formula	space group	system	theory	remark	heat of formation [eV atom⁻¹]	experimental value
NbTiC	P3m1	-	GGA-PBE	-	-0.6	-
Zn6SnPbO2	Fm-3m	-	SevenNet-0 (machine-learned potential)	-	-0.1	-
BaRuN2	R3m	-	rev-vdW-DF2	-	0.2	-
Nb2Ti3N5	I4/mmm	-	GGA-PBEsol	-	-1.7	-
ScBiTi2O6	R3	-	GGA-PBEsol	-	-2.7	-
Sn3Ge7	R3m	-	GGA-PBEsol	-	0.0	-
NbWSe2Te2	P-6m2	-	GGA-PBE	doubtful: it includes the strain energy of another functional's geometry	-0.4	-
Sc3AlN4	Cmmm	-	GGA-PBE	-	-1.7	-
MoReSe4	P-6m2	-	rev-vdW-DF2	-	-0.4	-
GaAlNP	R3m	-	PBEsol+D3(BJ)	-	-0.6	-
GeHfCSn	P3m1	-	LDA	doubtful: it includes the strain energy of another functional's geometry	0.4	-
La3BiAl2O9	P4/mmm	-	GGA-PBEsol	doubtful: it includes the strain energy of another functional's geometry	-2.7	-
TiHfO4	Cmmm	-	GGA-PBE	-	-3.3	TiHfO4 (orthorhombic alpha-PbO2 type, disordered, Pbcn): formation enthalpy -2034 kJ/mol (powder, 298 K, oxide-melt solution calorimetry with tabulated oxide enthalpies)
Co3NiPt4	Im-3m	-	BLYP	doubtful: it includes the strain energy of another functional's geometry	0.1	-
InGaAs2	P3m1	-	LDA	-	-0.2	-
titanium mononitride	-	-	GGA-PBEsol	-	-1.9	formation enthalpy -338.1 kJ/mol (298 K)
K2TaNbO6	Pm	-	r2SCAN+D3(BJ)-ATM	-	-2.9	-
TaNbC2	C2/m	-	MACE-MPA-0 (machine-learned potential)	-	-0.6	-
AlBN2	P-6m2	-	TPSS	doubtful: it includes the strain energy of another functional's geometry	-0.5	-
CoNi4Si10	R-3m	-	r²SCAN	-	-0.4	-
Al4Se3Te3	P2/m	-	SevenNet-l3i5 (machine-learned potential)	doubtful: it includes the strain energy of another functional's geometry	-0.6	-
Sn3Bi2	Pn-3m	-	GGA-PBE	-	0.2	-
cubic zirconium monocarbide	-	-	GGA-PBE	-	-0.9	formation enthalpy -1.05 eV/atom (298 K)
AlBAs2	P3m1	-	LDA	doubtful: it includes the strain energy of another functional's geometry	0.2	-
PtIrSi2	Pm	-	PET-OMat-S (machine-learned potential)	-	-0.7	-
GaAlO3	R32	R32 order with 88% unlike pairs	BLYP	doubtful: it includes the strain energy of another functional's geometry	-2.4	-
MgCd2HgSe4	Cm	-	SevenNet-l3i5+D3(BJ) (machine-learned potential)	-	-0.6	-
La2RuAlO6	P4/mmm	-	LDA	-	-3.0	-
Cs2HgTe	Fm-3m	-	GGA-PBEsol	-	-0.7	-
CoAl5	R-3c	-	MACE-MPA-0 (machine-learned potential)	-	-0.1	-
K2HgAs	P6_3/mmc	-	PET-MAD-S 1.6 (machine-learned potential)	-	-0.4	-
ilmenite-type ZnSnO3	R-3	-	PBEsol+D3(BJ)	-	-1.7	-